Calculated properties

Rh₃NiCu₂ (#99) was studied in DFT-LDA, where its density of states N(E) averaged over approximately EF ± 0.2 eV equals 1.315 states/eV per atom.
Within PET-MAD-S 1.6 (machine-learned potential), GaSb (gallium(III) antimonide) (#119) is found to have an elastic Debye temperature θD of 239.9 K. Measurements on GaSb (F-43m) find a Debye temperature of 266 K.
Within WC, FeCo₄Pt (#216) (constrained to the NbCo₄Pt lattice) is found to have a magnetic moment of 1.69 μB/atom.
Within PET-OMat-S (machine-learned potential), TiAl₈ (#139) is found to have a VRH shear modulus G of 13.97 GPa, a VRH Young's modulus of 39.84 GPa, a C11 of 107.6 GPa, a C12 of 89.66 GPa, a C13 of 64.38 GPa and a C33 of 153.8 GPa.
Within rev-vdW-DF2, ZrTe₅ (zirconium pentatelluride) (#63) (applied [001]–[010] shear of +1.5%) is found to have a strain-induced change in total energy of 0.037 meV atom⁻¹ and a tangential stress of 0.026 GPa.
Within LAK, Mg₂Sc₂Co (#139) (remark: doubtful: it relaxed to a cell whose proportions differ from the given one's by over 8%) is found to have a magnetic moment of 0.21 μB/atom.
Fe3Co4Si (I41/amd) was studied in MACE-MPA-0 (machine-learned potential), where its VRH shear modulus G equals 101.1 GPa, its VRH Young's modulus equals 261.8 GPa, its frequency of the highest optical mode at Γ in the computed cell equals 311.5 cm-1, its ΔE relative to the P4/mmm configuration equals -1.618 meV atom⁻¹, its ν (Hill average) equals 0.295 and its polycrystalline P-wave velocity equals 6.632 km s⁻¹.
C₃H₁₂AlN (#160) (biaxially strained by +2.4% in the (112̄0) plane) was studied in v2-sregTM (remark: doubtful), where its directionally averaged hole effective mass (harmonic mean) equals 3.404 m_e.
Within r²SCAN+D3(BJ), Hg₃Bi₂S₂Cl₈ (#12) is found to have a me* of 1.43 m_e.
Within PET-OMat-S (machine-learned potential), Zr₂FeN (#194) is found to have a VRH shear modulus G of 59.90 GPa, a VRH Young's modulus of 158.4 GPa, a C11 of 228.9 GPa, a C12 of 100.8 GPa, a C13 of 99.03 GPa and a C33 of 291.2 GPa.
AgFeBr₂I₂ (#5) was studied in HSE06 hybrid DFT, where its magnetic moment equals 0.00 μB/atom.
C₅FeO₅ (#15) was studied in DFT-LDA, where its me* equals 4.76 m_e.
tetragonal triuranium silicide was studied in HSE06 hybrid DFT (remark: doubtful: it includes the strain energy of another functional's geometry), where its formation energy from the elements equals -0.29 eV atom⁻¹. Experimentally, it has a formation enthalpy of -105 kJ/mol (at 298 K, by calorimetry).
Cd₃Zn₅S₄Se₄ (#156) (under 4 GPa) was studied in r2SCAN meta-GGA, where its average volume per atom equals 22.0 Å³/atom.
Within r2SCAN meta-GGA, Pb3MgSe4 (R-3m) (+1.5% uniaxial strain along [1-100]) is found to have a mean ε_trans of -0.464 %.
Within DFT (PBEsol), Sc₄CoAg₃ (#123) (ε_[001] = +2.4%, uniaxial) is found to have a strain-induced change in total energy of 1.402 meV atom⁻¹ and a tension-positive uniaxial stress of 1.221 GPa.
LaSiTe₃ (#162) was studied in r²SCAN+D3(BJ), where its lattice parameter a equals 7.571 Å, its c lattice constant equals 7.355 Å, its theoretical density equals 5.000 g/cm3 and its mean nearest-neighbor separation equals 2.628 Å.
Within DD-RSH-CAM, CsCdBiBr₆ (#149) is found to have a theoretical band gap Eg of 5.61 eV.
Within HSE06 hybrid DFT, NaMg₂AlSeS₃ (#8) (+2% biaxial strain parallel to (010), zero out-of-plane strain) (remark: doubtful) is found to have a directionally averaged hole effective mass (harmonic mean) of 1.891 m_e.
Within r2SCAN meta-GGA, Ca₂Ni₄AgBi₃ (#115) is found to have a theoretical density of 8.493 g/cm3, a mean nearest-neighbor separation of 2.719 Å, a lattice parameter a of 4.473 Å, a c lattice constant of 10.26 Å and a mean distance between the Bi site and its first-shell neighbors of 2.585 Å.
Within HSE06+D3, C₆N₄ (ethenetetracarbonitrile) (#215) (remark: doubtful: two programs disagree under rVV10) is found to have a ΔE relative to P21/c of -371.4 meV atom⁻¹.
Within DFT (PBEsol), RbInP (#12) (remark: doubtful) is found to have a total (electronic + ionic) dielectric constant of 15.2.
Within DFT (PBEsol), Ti4AgAl5 (P4/mmm) (+2.4% uniaxial strain along [001], other dimensions held) is found to have a density of states N(E) averaged over approximately EF ± 0.2 eV of 0.758 states/eV per atom, a strain-induced change in total energy of 4.060 meV atom⁻¹ and a tension-positive uniaxial stress of 3.582 GPa.
LaIrRhPt3 (Imma) was studied in DFT (PBEsol) (remark: without LO-TO splitting), where its highest Γ-point phonon frequency equals 247 cm-1.